Simulation summary

rVV10 run on Sc4PAsBi2 [P2/m], at 1.5 GPa finished: density of states within about 0.2 eV of the Fermi level = 0.359 states/eV per atom
BEEF-vdW run on rhombohedral In [R3̄m] finished: density of states within about 0.2 eV of the Fermi level = 0.518 states/eV per atom, Drude plasma energy (mean over directions) = 9.751 eV, Drude plasma energy (in the basal plane) = 9.480 eV, Drude plasma energy (along c) = 10.27 eV, resistivity times mean free path, ρλ (mean over directions) = 7.523 10⁻¹⁶ Ω m², resistivity times mean free path, ρλ (in the basal plane) = 7.905 10⁻¹⁶ Ω m²; vs measured: In (I4/mmm): plasma energy = 10.9 eV (unrestricted Drude plus two-Lorentz fit)
v2-sregTM run on cubic ordered VW₀.₅Mo₀.₅ [Fm3̄m], external pressure of 3 GPa finished: density of states within about 0.2 eV of the Fermi level = 0.763 states/eV per atom, mean Fermi velocity = 5.938 10⁵ m/s
vdW-DF3-opt2 run on monoclinic Nb₇Ta₂ [C2/m] finished: density of states within about 0.2 eV of the Fermi level = 1.497 states/eV per atom
PBEsol+SOC run on hexagonal FeB₂ [P6/mmm] finished: density of states within about 0.2 eV of the Fermi level = 0.655 states/eV per atom, largest spin moment on one atom = 0.595 μB, largest orbital moment on one atom, in size = 0.018 μB
DFT-r2SCAN run on YZr2B6 [P6/mmm] finished: density of states within about 0.2 eV of the Fermi level = 0.167 states/eV per atom
PBEsol+SOC run on Fe3Ge [Fm-3m], -1.2% uniaxial strain along [111] finished: density of states within about 0.2 eV of the Fermi level = 0.864 states/eV per atom, largest spin moment on one atom = 2.541 μB, largest orbital moment on one atom, in size = 0.050 μB; vs measured: unstrained Fe3Ge (Pm-3m): ordered moment = 2.2 μB (for Fe, by magnetisation measurements)
DFT (LDA) run on rhombohedral Sb₃Se₂ [R3̄m] finished: density of states within about 0.2 eV of the Fermi level = 0.623 states/eV per atom